DFT results

Q: What does r²SCAN give for trigonal ordered Ga0.5Al0.5N (space group P3m1) ((10-10) in-plane biaxial strain of +2.4%)?
A: The unit-cell parameter c is 5.219 Å, the density is 4.587 g/cm3, the average nearest-neighbor distance ⟨dNN⟩ is 1.922 Å, the d_min(Ga–first shell) is 1.946 Å, the maximum first-shell bond length around gallium is 1.999 Å and the εzz (z normal to the (10-10) plane) is -1.395 %.

Task: estimate the HSE06 result for rhombohedral CuAgF6 (space group R-3) ((11-20) in-plane biaxial strain of +2.4%).
Answer: unit-cell parameter c 13.89 Å, density 4.414 g/cm3, average nearest-neighbor distance ⟨dNN⟩ 1.904 Å, d_min(F–first shell) 1.879 Å, maximum first-shell bond length around fluorine 2.066 Å and εzz (z normal to the (11-20) plane) -0.741 %

Q: What does HSE06 give for MgTl2SiTe4 (space group I-42m) (-3% uniaxial strain along [100])?
A: The unit-cell parameter c is 7.052 Å, the density is 6.314 g/cm3, the average nearest-neighbor distance ⟨dNN⟩ is 2.810 Å, the d_min(Mg–first shell) is 2.818 Å, the maximum first-shell bond length around magnesium is 2.818 Å and the ⟨ε⊥⟩ is 0.866 %.

Q: What does r²SCAN give for Cs2ZrBr5I (space group I4mm) (+1.6% biaxial strain in the (100) plane)?
A: The unit-cell parameter c is 11.33 Å, the density is 4.116 g/cm3, the average nearest-neighbor distance ⟨dNN⟩ is 2.951 Å, the d_min(I–first shell) is 2.905 Å, the maximum first-shell bond length around iodine is 2.905 Å and the εzz (z normal to the (100) plane) is -0.895 %.

Q: What does r²SCAN give for tetragonal IrV ((100) in-plane biaxial strain of +0.5%)?
A: The unit-cell parameter c is 3.658 Å, the density is 14.70 g/cm3, the average nearest-neighbor distance ⟨dNN⟩ is 2.664 Å, the d_min(Ir–first shell) is 2.664 Å, the maximum first-shell bond length around iridium is 2.751 Å and the εzz (z normal to the (100) plane) is -0.319 %.
Experimentally, unstrained IrV (tetragonally distorted CsCl type, P4/mmm) has a = 2.74, c = 3.68 Å.

Task: estimate the r²SCAN result for tetragonal PbAg2SrS4 (space group I-42m) (ε_[100] = -1.5%, uniaxial).
Answer: unit-cell parameter c 7.826 Å, density 5.610 g/cm3, average nearest-neighbor distance ⟨dNN⟩ 2.600 Å, d_min(S–first shell) 2.474 Å, maximum first-shell bond length around sulfur 2.479 Å and ⟨ε⊥⟩ 0.522 %

Q: What does r²SCAN give for rhombohedral Sb3As (space group R-3m) (remark: doubtful)?
A: The unit-cell parameter c is 11.88 Å.

Q: What does r²SCAN give for tetragonal SnHgCuAgS4 (space group I-4) ((100) in-plane biaxial strain of +1.5%)?
A: The unit-cell parameter c is 11.31 Å, the density is 5.558 g/cm3, the average nearest-neighbor distance ⟨dNN⟩ is 2.385 Å, the d_min(Sn–first shell) is 2.443 Å, the maximum first-shell bond length around tin is 2.445 Å and the εzz (z normal to the (100) plane) is -2.143 %.

Task: estimate the HSE06 result for tetragonal Ti2ZrGeO8 (space group I-4) (remark: doubtful: two programs disagree under PBEsol).
Answer: unit-cell parameter c 10.22 Å

Task: estimate the r²SCAN result for tetragonal CuBS2 (space group I-42d) ((100) in-plane biaxial strain of +2.25%).
Answer: unit-cell parameter c 9.246 Å, density 3.996 g/cm3, average nearest-neighbor distance ⟨dNN⟩ 2.040 Å, d_min(Cu–first shell) 2.274 Å, maximum first-shell bond length around copper 2.278 Å and εzz (z normal to the (100) plane) -2.133 %
In the lab, unstrained CuBS2 (I-42d) shows a = 5.044, c = 8.947 Å (powder X-ray diffraction).

Task: estimate the r²SCAN result for CaOCl (space group C2/m) (remark: doubtful: two programs disagree under PBEsol).
Answer: unit-cell parameter c 9.161 Å

Task: estimate the r²SCAN result for trigonal Hf4CN3 (space group P-3m1) (remark: doubtful: two programs disagree under PBEsol).
Answer: unit-cell parameter c 10.92 Å

Q: What does r²SCAN+rVV10 give for hexagonal BN (space group P-6m2) (remark: doubtful)?
A: The unit-cell parameter c is 6.508 Å.
When it is measured, a = 2.504, c = 6.674 Å (α-BN, graphite type).

Q: What does r²SCAN give for orthorhombic Fe2Ca3O5 (space group Immm) (remark: doubtful: two programs disagree under PBEsol)?
A: The unit-cell parameter c is 19.91 Å.

Task: estimate the r²SCAN result for hexagonal Hf2S (space group P63/mmc) ((10-10) in-plane biaxial strain of +2.4%).
Answer: unit-cell parameter c 12.02 Å, density 10.81 g/cm3, average nearest-neighbor distance ⟨dNN⟩ 2.646 Å, d_min(Hf–first shell) 2.646 Å, maximum first-shell bond length around hafnium 2.672 Å and εzz (z normal to the (10-10) plane) -1.972 %
As measured, unstrained Hf2S (P63/mmc) has a density of 11 g/cm³ (x-ray). As measured, unstrained Hf2S (anti-2Ha-NbS2 type, P63/mmc) has a = 3.37, c = 11.79 Å.

Q: What does r²SCAN give for beta-PbO2 (space group P42/mnm) (-0.75% uniaxial strain along [100])?
A: The unit-cell parameter c is 3.409 Å, the density is 9.403 g/cm3, the average nearest-neighbor distance ⟨dNN⟩ is 2.163 Å, the d_min(O–first shell) is 2.163 Å, the maximum first-shell bond length around oxygen is 2.179 Å and the ⟨ε⊥⟩ is 0.295 %.
Experiment gives unstrained PbO2 (P42/mnm) a = 4.957, c = 3.387 Å (diffraction). Experiment gives unstrained PbO2 (plattnerite, P42/mnm) a density of 9.63 g/cm³ (calculated from unit cell).